Simulation summary

AlInPSb (R3m), -1.2% (0001) biaxial strain
functional: DFT-PBEsol
average volume per atom: 26.6 Å3/atom

nickel disilicide (I4/mcm), +1.6% (001) biaxial strain
functional: DFT (LDA)
average volume per atom: 12.2 Å3/atom
measured: unstrained NiSi2 (Fm-3m): volume = 13.17 Å³/atom (diffraction)

HfPtSn (F-43m)
functional: DFT-PBE
average volume per atom: 21.6 Å3/atom
measured: volume = 20.94 Å³/atom (diffraction)

SrAl2TiO6 (I-42m)
functional: SevenNet-0 (machine-learned potential)
average volume per atom: 10.2 Å3/atom